DFT results

| Crystal | Symmetry | System | Theory | Remark | Result | observed |
|---|---|---|---|---|---|---|
| In4Al2P3Sb2As | R3 | - | PET-OMAD-S (machine-learned potential) | - | speed of sound (shear waves, polycrystal) 2.291 km/s; Debye temperature from elastic constants 255.0 K | - |
| Al3Ga5AsSb7 | Pmm2 | neutral Ga-on-Al antisite (site 2 of 3), supercell size: 32 atoms, reference: pure elements | DFT (LDA) | doubtful: it includes the strain energy of another functional's geometry | E_f 0.08 eV | - |
| Ga5Mn2 | P4/mbm | - | DFT (LDA) | - | mean density of states in a window of roughly ±0.4 eV centred on EF 0.476 states/eV per atom; degree of spin polarisation around EF -20.05 %; largest on-site spin moment 2.006 Bohr magnetons | ordered moment 1.777 μB (for Mn, neutron diffraction) |
| Ga3AlN2As2 | Cm | (010) surface, 3.5 Å film | DFT-PBEsol | - | E_vac − E_VBM 5.36 eV | - |
| YRuAl11 | P-1 | neutral Al vacancy (next to 8 Al and 2 Ru), 26-atom cell | DFT-HSE06 | - | mean density of states in a window of roughly ±0.4 eV centred on EF 0.331 states/eV per atom | - |
| Na5LiBi2O8 | Cmmm | - | DFT-PBEsol | doubtful: it relaxed to a cell whose proportions differ from the given one's by over 8% | cell volume per atom 12.9 Å3/atom | - |
| MnAl12 | Im-3 | Au substituting for Al, 8.33% Au | DFT-PBEsol | - | mean density of states in a window of roughly ±0.4 eV centred on EF 0.437 states/eV per atom | - |
| Al21Pt8 | I41/a | substitutional Ga on the Pt site (10-fold site), 1 of 16 replaced | DFT-HSE06 | - | mean density of states in a window of roughly ±0.4 eV centred on EF 0.174 states/eV per atom | - |
| Al2GaInP4 | I-42m | (100) slab, 11.1 Å slab | HSE12 | - | theoretical band gap Eg 2.10 eV | - |
| Ta2MnS6 | C2/m | sheet, 2-layer | PBEsol+DMFT | - | largest long-lived d-shell local moment in the paramagnetic state 1.429 Bohr magnetons; maximum instantaneous local moment of a d shell 2.148 Bohr magnetons; effective mass enhancement 2.755 | - |
| Ag5Sn | Cmmm | - | DFT-HSE06 | doubtful: it includes the strain energy of another functional's geometry | E_form -0.01 eV atom⁻¹ | - |
| Ti2CAs | R-3m | (11-20) surface, 4.8 Å film | DFT-HSE06 | - | mean density of states in a window of roughly ±0.2 eV centred on EF 0.339 states/eV per atom | - |
| RbScPo2 | R-3m | - | DFT-PBEsol | doubtful: it relaxed to a cell whose proportions differ from the given one's by over 8% | cell volume per atom 35.4 Å3/atom | - |
| Zn3Cd4Te7 | Imm2 | neutral Cd vacancy (site 3 of 4), supercell size: 28 atoms, reference: pure elements | SevenNet-l3i5 (machine-learned potential) | - | E_f 1.62 eV | - |
| BaPt2Ga2 | P4/nmm | neutral Ba vacancy, 30-atom cell, from the pure elements | r2SCAN+SOC | doubtful: it includes the strain energy of another functional's geometry | E_f 3.51 eV | - |
| MoHfN | P4/nmm | substitutional C on the N site, 1 of 8 replaced | DFT-r2SCAN | - | mean density of states in a window of roughly ±0.4 eV centred on EF 0.403 states/eV per atom | - |